Simulation summary

Formula	Space group	Case	Theory	Remark	Result	observed
Nb2TiMoO8	Pmmm	-	DFT-PBE	-	density of states within about 0.4 eV of the Fermi level 0.490 states/eV per atom; spin polarisation near the Fermi level 16.12 %; largest spin moment on one atom 0.672 μB	-
GaAlAsSb	P3m1	(0001) plane strained biaxially by -0.8%	PET-OMat-S (machine-learned potential)	without LO-TO splitting	highest zone-center phonon 320 cm⁻¹	-
Ge5SiN8	I-4	+2% biaxial strain in the (001) plane	DFT-r2SCAN	-	electron effective mass 0.25 electron masses	-
Ag5Pb2O6	P-31m	-1% biaxial strain in the (11-20) plane	PET-OMat-S (machine-learned potential)	-	energy relative to the unstrained cell 1.276 meV/atom; mean in-plane stress, positive in tension -1.308 GPa	-
InGaSe2	P6_3mc	(0001) plane strained biaxially by -1%	PBE+D3(BJ)	-	strain normal to the (0001) plane 0.561 %	-
MnP-type iron monophosphide	Pnma	-	PET-OMat-S (machine-learned potential)	-	volume 11.3 Å³ per atom	volume = 11.80 Å³/atom (diffraction)
molybdenum diselenide	-	freestanding sheet, +1% in-plane uniaxial strain perpendicular to the shortest lattice vector	DFT-PBE	-	lowest optical phonon at the zone centre (negative if imaginary) 160.8 cm⁻¹	-
α-cristobalite silicon dioxide	-	-	DFT-PBEsol	-	energy relative to the Ima2 structure -4.31 meV/atom	-
SiWO5	Pm	+1.5% biaxial strain in the (001) plane, other dimensions held	DFT-PBEsol	-	energy relative to the unstrained cell 1.444 meV/atom; mean in-plane stress, positive in tension 1.559 GPa	-
WPt2O6	-	freestanding sheet	RPBE	-	work function 6.89 eV	-
CdHgZn3Te5	Cc	-	PET-OMAD-S (machine-learned potential)	-	formation energy -0.34 eV per atom	-
Li7BiO6	R3	-	DFT-PBEsol	-	formation energy -1.74 eV per atom	-